1. witherite (BaCO3) in Pnma: vdW-DF2 formation energy from the elements -2.45 eV atom⁻¹; vs experiment: formation enthalpy = -1219 kJ/mol (witherite, 298 K)
2. antifluorite dimagnesium germanide: DFT (PBEsol) formation energy from the elements -0.28 eV atom⁻¹; vs experiment: formation enthalpy = -115.2 kJ/mol (cubic, 298 K)
3. NbF5 in C2/m: r2SCAN+rVV10 length of lattice vector a 9.361 Å, lattice parameter b 14.164 Å, c lattice constant 4.869 Å, β angle 98.75 °; vs experiment: a = 9.486, b = 14.297, c = 4.989 Å (single crystal, 100 K, single-crystal XRD, on the paper's own axes)
4. sulvanite copper niobium sulfide in #215: optB86b-vdW mean atomic volume 20.3 A^3/atom; vs experiment: volume = 20.80 Å³/atom (294 K, diffraction)
5. PbVO2(SeO3)F in #61: SCAN mean atomic volume 14.3 A^3/atom; vs experiment: volume = 14.46 Å³/atom (293 K, diffraction)
6. Zn4Si2O7(OH)2·H2O in #44: r2SCAN meta-GGA crystal cohesive energy 4.53 eV atom⁻¹
7. rocksalt thulium(II) telluride in #225, valence configuration includes 4f: BLYP (remark: without LO-TO splitting) top zone-centre optical mode 99 cm-1; vs experiment: zone-centre TO phonon = 115 cm⁻¹ (IR reflectivity)
8. NaYTe4O10 in #133: DFT (PBE) calculated minimum direct band gap 3.10 eV